First-principles data

orthorhombic CoNi3Si8 (Pmmm, orthorhombic), Ni-site Cu (Cu_Ni) (site 1 of 2), substituted fraction x = 1/6 by DFT (PBE) -> N(E) within ~0.4 eV of E_F 0.257 states/eV per atom
tetragonal CoNi (P4/mmm, tetragonal) by PET-OMat-S (machine-learned potential) -> volume per atom 10.8 A^3/atom
MgPd, (110) film, about 9 Å thick, with In for the outermost Mg by DFT (LDA) -> vacuum work function 4.83 eV
(11-20)-oriented rhombohedral GaAlN2 surface (R3m, rhombohedral), film thickness 9.4 Å by DFT (PBEsol) -> E_surf 2.18 J/m^2
rhombohedral InAlO3 (R3m, rhombohedral), O-site N (N_O) (site 1 of 3), doped with 8.33% nitrogen by PBE+D3(BJ) -> unit-cell parameter a 3.262 angstrom, c 18.13 angstrom, mean separation between the doped site and its nearest neighbour (NN) 1.912 angstrom, relative variation of the volume per atom 0.818 %
TiGa3O6 (R3) by DFT (PBEsol) -> net magnetic moment μ 0.09 μ_B/atom
BiSbSe2Te, Se-site I (I_Se) (next to 1 Bi and 2 Sb) in a sheet, substituted fraction x = 1/8 by DFT (PBE) (remark: doubtful) -> vacuum work function 4.51 eV
monoclinic AlGaCl6 (C2, monoclinic), 2D form, 1-layer by PBE0@PBE -> electron affinity χ 3.17 eV
(110)-oriented bcc Fe surface (Im-3m, cubic), film thickness 10.0 Å by DFT (PBE) -> mean nearest-neighbor separation 2.454 angstrom, film thickness measured between the outermost atomic centers 8.059 angstrom, minimum interatomic distance 2.454 angstrom
(110)-oriented chalcopyrite ZnSnP2 surface, film thickness 8.0 Å by PET-OMAD-S (machine-learned potential) -> E_surf 0.80 J/m^2
triclinic Li4SiO4 (P-1, triclinic), O-site N (N_O) (site 2 of 4), substituted fraction x = 1/16 by SevenNet-l3i5 (machine-learned potential) -> ΔE_sub 5.60 eV
triclinic InGaAl2Se6 (P1, triclinic), neutral Se vacancy defect (v_Se) (site 2 of 6), 30 atoms per supercell by hybrid DFT (HSE06) -> theoretical widest gap in the density of states around E_F 1.960 eV, theoretical HOMO-LUMO energy gap ΔE_HL 1.960 eV
tetragonal Zn2SeO (P-4m2, tetragonal) by DFT (LDA) (remark: doubtful) -> N(E) within ~0.4 eV of E_F 0.040 states/eV per atom
(11-20)-oriented rhombohedral In2Al3Sb5 surface (R3m, rhombohedral), film thickness 9.0 Å by MACE-MPA-0 (machine-learned potential) -> E_surf 0.44 J/m^2
(11-20)-oriented rhombohedral CoNiSi4 surface (R-3m, rhombohedral), film thickness 7.5 Å by rev-vdW-DF2 (remark: doubtful: it includes the strain energy of another functional's geometry) -> E_surf 1.70 J/m^2
tetragonal Sr2TiVO6 (P4/mmm, tetragonal) by DFT (PBE) -> ΔH_f -2.95 eV per atom
monoclinic Si5Ge2Sn3 (Cm, monoclinic) by DFT (PBEsol) -> ΔH_f 0.10 eV per atom
WSeTe (P3m1), Sc substituting for W (site 1 of 4), 1 in 12 by PBE+D3(BJ) (remark: doubtful) -> total magnetization of the cell 0.256 μ_B, highest spin moment of any atom 0.068 μ_B
Ca3CTe (Pm-3m), I substituting for Te, 1 in 7 by MACE-MPA-0 (machine-learned potential) -> ΔE_sub 1.35 eV
3R-WS2 by PBE+D3(BJ) -> ΔH_f -0.96 eV per atom; vs measured: WS2 (P63/mmc): formation enthalpy -259.4 kJ/mol (thermochemical tables)
(111)-oriented cubic AuSn2 surface (Fm-3m, cubic), film thickness 15.3 Å by DFT (LDA) -> vacuum work function 4.33 eV
(100)-oriented tetragonal Cu2GaBS4 surface (I-4, tetragonal), film thickness 5.1 Å by PET-MAD-S 1.6 (machine-learned potential) -> E_surf 0.84 J/m^2
(001)-oriented orthorhombic K2SnTe3 surface (Cmce, orthorhombic), film thickness 13.3 Å by AM05 -> electron affinity χ 3.86 eV
(010)-oriented monoclinic HfZrO4 surface (P21/m, monoclinic), film thickness 7.1 Å by SevenNet-0+D3(BJ) (machine-learned potential) -> E_surf 1.36 J/m^2
(11-20)-oriented trigonal GaAlNP surface (P3m1, trigonal), film thickness 3.5 Å by DFT (PBEsol) -> theoretical band gap E_g 2.49 eV
Ga4AlPAs4 (Imm2) by DFT (r2SCAN) -> ΔH_f -0.51 eV per atom
(100)-oriented orthorhombic Nb2CrMnP2 surface (Pmn21, orthorhombic), film thickness 7.0 Å by MACE-MPA-0 (machine-learned potential) -> E_surf 2.09 J/m^2
wurtzite ZnO (P63mc) by HSE06@PBE -> theoretical band gap E_g 2.57 eV; vs measured: band gap 3.2 eV (300 K)
AuAg3 (R-3m), (11-20) surface, 7.4 Å film by EAM (force field) -> E_surf 1.10 J/m^2
(100)-oriented tetragonal Ga2AlPAs2 surface (I-4m2, tetragonal), film thickness 7.9 Å by DFT (PBE) -> electron affinity χ 3.99 eV
(001)-oriented Ni surface, film thickness 10.4 Å by DFT (PBEsol) (remark: doubtful) -> net magnetic moment μ 0.67 μ_B/atom
tetragonal ZrOSe (P4/nmm, tetragonal), neutral Zr vacancy defect (v_Zr), 24-site supercell, all Δμ = 0 relative to the elemental phases by DFT (r2SCAN) -> energy of formation 9.07 eV